Calculated properties

Task: estimate the PBEsol result for tetragonal Mn$_{3}$Sn (space group P4mm).
Answer: volume 14 Å³/atom
When Mn3Sn (P63/mmc) is measured, the volume is 15.77 Å³/atom (diffraction).

Q: What does PBEsol+D3(BJ)-ATM give for cubic LiTaIrAl (space group F$\bar{4}$3m) (at 12 GPa) (remark: doubtful)?
A: The static permittivity is 31.

Q: What does HISS give for CaMgAu2 (space group P4/mmm)?
A: The volume is 21 Å³/atom.

Task: estimate the PBEsol result for trigonal SrMoAsO$_{6}$ (space group P312).
Answer: lowest optical phonon at the zone centre (negative if imaginary) 109.2 cm⁻¹

Task: estimate the r²SCAN result for orthorhombic TaAu (space group Cmcm).
Answer: density 18.03 g/cm³, mean distance to the nearest neighbour 2.740 Å, lattice constant a 2.740 Å, lattice constant b 11.28 Å, lattice constant c 4.505 Å and mean distance from the Au site to its 11 nearest neighbours 2.873 Å

Task: estimate the PBEsol result for tetragonal Ti$_{5}$Pd (space group P4/mmm).
Answer: energy of formation -0.2 eV/atom

Q: What does SCAN+rVV10 give for trigonal HfZr$_{2}$Se$_{6}$ (space group P$\bar{3}$1m)?
A: The energy of formation is -1.5 eV/atom.

Task: estimate the r²SCAN result for D019 Mn$_{3}$Ge (+1.2% biaxial strain in the (11-20) plane) (remark: without LO-TO splitting).
Answer: top optical phonon 269 cm-1

Task: estimate the PBEsol result for Ga4NAs2P (space group P3m1).
Answer: density of states within about 0.2 eV of the Fermi level 0.077 states/eV per atom

Q: What does vdW-DF3-opt1 give for rhombohedral ordered Mg$_{0.2}$Cd$_{0.8}$Te (space group R3m)?
A: The mean electron mass is 0.07 m_e.

Q: What does HSE06 give for orthorhombic YAl$_{3}$N$_{4}$ (space group Pmm2)?
A: The calculated smallest direct gap is 3.673 eV.

Task: estimate the HSE06+D3(BJ) result for NbPtS3Se (space group P3m1).
Answer: volume 18 Å³/atom